First-principles data

When Rb2NaMnF6 (I4/mmm) is calculated with DFT-PBE, the atomic volume is 16.1 Å³/atom. Experimentally, Rb2NaMnF6 (I4/mmm) has a volume of 15.15 Å³/atom (diffraction).
When PrBiTe (P4/nmm) is calculated with DFT-r2SCAN, the atomic volume is 32.2 Å³/atom.
When K2FeH5 (Cm) is calculated with DFT-r2SCAN, the atomic volume is 13.7 Å³/atom.
We ran r2SCAN+rVV10 on Ba3Sb2 (R-3c) and found that its atomic volume is 51.2 Å³/atom.
When TlYZrS6 (Pmmm) is calculated with r2SCAN+rVV10, the atomic volume is 23.0 Å³/atom.
When Mo2P3 (P63/mmc) is calculated with DFT-r2SCAN, the atomic volume is 15.6 Å³/atom.
When MoKO3 (Pm-3m) is calculated with DFT-HSE06, the atomic volume is 11.8 Å³/atom.
We ran DFT-r2SCAN on InTcTi2 (Fm-3m) and found that its atomic volume is 16.6 Å³/atom.
We ran DFT-r2SCAN on TaNi6Al (P63/mmc) and found that its atomic volume is 11.4 Å³/atom.
When MnKRbBr5 (Pmmm) is calculated with r2SCAN+U, the atomic volume is 35.4 Å³/atom.
We ran DFT-r2SCAN on Sr6NiI10 (P-1) and found that its atomic volume is 45.8 Å³/atom.
We ran DFT-PBE on AlLu2Si2 (Immm) and found that its atomic volume is 19.1 Å³/atom. In experiments on it, the volume is 19.07 Å³/atom (diffraction).